DFT results

[r2SCAN] Ca2GeN2 [Cmce]: modulus of elasticity in shear = 57.9 GPa, Young's modulus of elasticity = 142 GPa, ν = 0.22, ρ = 3.83 g/cm3, B = 84.8 GPa, universal anisotropy factor AU = 0.04
[r2SCAN] FeLaC2 [Cc, monoclinic]: modulus of elasticity in shear = 82.9 GPa, Young's modulus of elasticity = 207 GPa, ν = 0.25, ρ = 6.50 g/cm3, B = 136 GPa, universal anisotropy factor AU = 0.16
[r2SCAN] CrBaN2 [Cmce, orthorhombic]: modulus of elasticity in shear = 27.0 GPa, Young's modulus of elasticity = 73.5 GPa, ν = 0.36, ρ = 5.56 g/cm3, B = 87.6 GPa, universal anisotropy factor AU = 2.7
[r2SCAN] AlIn2Mg3 [Cmmm, orthorhombic]: modulus of elasticity in shear = 24.9 GPa, Young's modulus of elasticity = 64.3 GPa, ν = 0.29, ρ = 4.27 g/cm3, B = 51.1 GPa, universal anisotropy factor AU = 0.19
[r2SCAN] CuPdBa2N [P4/mmm, tetragonal]: modulus of elasticity in shear = 28.3 GPa, Young's modulus of elasticity = 73.0 GPa, ν = 0.29, ρ = 6.46 g/cm3, B = 58.0 GPa, universal anisotropy factor AU = 1.3
[r2SCAN] CaAg2O4 [I41/a]: modulus of elasticity in shear = 49.3 GPa, Young's modulus of elasticity = 129 GPa, ν = 0.31, ρ = 5.99 g/cm3, B = 108 GPa, universal anisotropy factor AU = 0.73
[r2SCAN] Sr2SiO3Cl2 [I4/m, tetragonal]: modulus of elasticity in shear = 25.8 GPa, Young's modulus of elasticity = 68.1 GPa, ν = 0.32, ρ = 3.58 g/cm3, B = 61.7 GPa, universal anisotropy factor AU = 0.81
[r2SCAN] Cu3BiO4 [Pm-3n, cubic]: modulus of elasticity in shear = 49.2 GPa, Young's modulus of elasticity = 135 GPa, ν = 0.37, ρ = 8.32 g/cm3, B = 171 GPa, universal anisotropy factor AU = 0.42
[r2SCAN] Ti3Si2 [P4/mbm, tetragonal]: modulus of elasticity in shear = 112 GPa, Young's modulus of elasticity = 270 GPa, ν = 0.21, ρ = 4.38 g/cm3, B = 151 GPa, universal anisotropy factor AU = 0.40
[r2SCAN] ilmenite-type NbLiO3: modulus of elasticity in shear = 40.7 GPa, Young's modulus of elasticity = 106 GPa, ν = 0.30, ρ = 4.41 g/cm3, B = 83.4 GPa, universal anisotropy factor AU = 2.8 [measured: NbLiO3 (R3c): shear modulus 68 GPa, Young's modulus 170 GPa, bulk modulus 112 GPa; NbLiO3 (trigonal, R3c): Poisson's ratio 0.261 (single crystal, 298 K, Hill average of single-crystal constants, adiabatic, ultrasonic pulse), density 4.64 g/cm³ (X-ray density)]
[r2SCAN] Bi4Ni4Zr2Hf [I-42m, tetragonal]: modulus of elasticity in shear = 58.6 GPa, Young's modulus of elasticity = 148 GPa, ν = 0.27, ρ = 10.1 g/cm3, B = 105 GPa, universal anisotropy factor AU = 0.04
[r2SCAN+U] Ti3Mn5Ca3Sr5O24 [P1, triclinic]: modulus of elasticity in shear = 101 GPa, Young's modulus of elasticity = 256 GPa, ν = 0.27, ρ = 5.09 g/cm3, B = 186 GPa, universal anisotropy factor AU = 0.23
[r2SCAN+rVV10] Ti2MnS6 [P-3m1, trigonal]: modulus of elasticity in shear = 29.5 GPa, Young's modulus of elasticity = 71.4 GPa, ν = 0.21, ρ = 3.35 g/cm3, B = 31.6 GPa, universal anisotropy factor AU = 4.2
[r2SCAN] Ni5Mg4Sb4 [R3m, rhombohedral]: modulus of elasticity in shear = 50.3 GPa, Young's modulus of elasticity = 129 GPa, ν = 0.28, ρ = 6.57 g/cm3, B = 99.7 GPa, universal anisotropy factor AU = 0.24
[r2SCAN+U] FeAg2F5 [Immm, orthorhombic]: modulus of elasticity in shear = 20.9 GPa, Young's modulus of elasticity = 56.8 GPa, ν = 0.36, ρ = 5.53 g/cm3, B = 59.2 GPa, universal anisotropy factor AU = 2.5
[r2SCAN] CoBaP [Cmce, orthorhombic]: modulus of elasticity in shear = 34.9 GPa, Young's modulus of elasticity = 89.2 GPa, ν = 0.28, ρ = 5.59 g/cm3, B = 63.7 GPa, universal anisotropy factor AU = 2.6
[r2SCAN+rVV10] CuRb2Cl4 [Cmce, orthorhombic]: modulus of elasticity in shear = 9.1 GPa, Young's modulus of elasticity = 23.9 GPa, ν = 0.31, ρ = 3.24 g/cm3, B = 20.9 GPa, universal anisotropy factor AU = 1.9
[r2SCAN] CuRuY2 [P4/mmm, tetragonal]: modulus of elasticity in shear = 38.9 GPa, Young's modulus of elasticity = 102 GPa, ν = 0.31, ρ = 7.01 g/cm3, B = 89.7 GPa, universal anisotropy factor AU = 0.36
[r2SCAN] α-Sc: modulus of elasticity in shear = 37.2 GPa, Young's modulus of elasticity = 91.6 GPa, ν = 0.23, ρ = 2.99 g/cm3, B = 57.1 GPa, universal anisotropy factor AU = 0.16 [measured: shear modulus 30.6 GPa (single crystal, Hill average of measured single-crystal constants), Young's modulus 75.2 GPa (298 K), Poisson's ratio 0.279 (polycrystal, 295 K), density 2.989 g/cm³ (hexagonal), bulk modulus 56.6 GPa (α, close-packed hexagonal, 300 K)]
[r2SCAN+U] SnMnZnO4 [Imma, orthorhombic]: modulus of elasticity in shear = 62.6 GPa, Young's modulus of elasticity = 165 GPa, ν = 0.32, ρ = 5.96 g/cm3, B = 150 GPa, universal anisotropy factor AU = 0.46
[r2SCAN] BaOHBr [Pnma, orthorhombic]: modulus of elasticity in shear = 11.1 GPa, Young's modulus of elasticity = 29.1 GPa, ν = 0.31, ρ = 4.43 g/cm3, B = 23.6 GPa, universal anisotropy factor AU = 0.64
[r2SCAN] Ga2PdRh3 [Pmc21, orthorhombic]: modulus of elasticity in shear = 72.5 GPa, Young's modulus of elasticity = 195 GPa, ν = 0.34, ρ = 11 g/cm3, B = 209 GPa, universal anisotropy factor AU = 0.20
[r2SCAN] Rh2SrP2 [P3221, trigonal]: modulus of elasticity in shear = 55.0 GPa, Young's modulus of elasticity = 144 GPa, ν = 0.31, ρ = 6.39 g/cm3, B = 124 GPa, universal anisotropy factor AU = 0.34
[r2SCAN] cubic PbZrO3 [Pm-3m]: modulus of elasticity in shear = 85.3 GPa, Young's modulus of elasticity = 219 GPa, ν = 0.29, ρ = 7.99 g/cm3, B = 171 GPa, universal anisotropy factor AU = 0.31 [measured: density 7.9826 g/cm³ (cubic perovskite, 520 K, X-ray density from lattice constant); PbZrO3 (Pbam): bulk modulus 102 GPa]